Crystal & Symmetry & Case & experiment & Functional & Remark & Result \\
\hline
bcc Re & - & - & - & LDA & - & density of states within about 0.2 eV of the Fermi level 1.007 states/eV per atom; mean Fermi velocity 7.612 10⁵ m/s; Drude plasma energy (mean over directions) 11.05 eV; resistivity times mean free path, ρλ (mean over directions) 3.491 10⁻¹⁶ Ω m² \\
TiNbSiGe & Cmm2 & - & - & rev-vdW-DF2 & doubtful: it includes the strain energy of another functional's geometry & formation energy -0.40 eV per atom \\
NaCl-type CaS & - & at 4 GPa & CaS (Fm-3m) at ambient pressure: band gap = 4.4 eV (indirect) & PBE+D3(BJ) & - & theoretical band gap 2.10 eV \\
L10 AuCu & P4/mmm & - & - & r²SCAN & doubtful & mean Fermi velocity 10.61 10⁵ m/s \\
Ti$_3$AlC & Pm$\bar{3}$m & - & - & PET-OMat-S (machine-learned potential) & - & formation energy -0.62 eV per atom \\
WMoCAl & P3m1 & - & - & GGA-PBEsol & - & elastic constant C13 138.3 GPa; elastic constant C33 424.1 GPa; elastic constant C44 175.0 GPa; Drude plasma energy (mean over directions) 4.188 eV; Drude plasma energy (in the basal plane) 4.745 eV; Drude plasma energy (along c) 2.756 eV \\
CaAl$_2$Si$_2$ & P$\bar{3}$m1 & - & a = 4.137, c = 7.131 Å (trigonal CaAl2Si2-type, 298 K, single crystal X-ray diffraction) & GGA-PBEsol & - & density 2.425 g/cm³; mean distance to the nearest neighbour 2.599 Å; lattice constant a 4.127 Å; lattice constant c 6.971 Å; mean distance from the Ca site to its 6 nearest neighbours 2.997 Å \\
B1 MgSe & - & -1.5% uniaxial strain along [110] & MgSe (Fm-3m): bulk modulus = 62.8 GPa (powder, energy-dispersive X-ray diffraction under pressure) & GGA-PBEsol & - & bulk modulus 67 GPa \\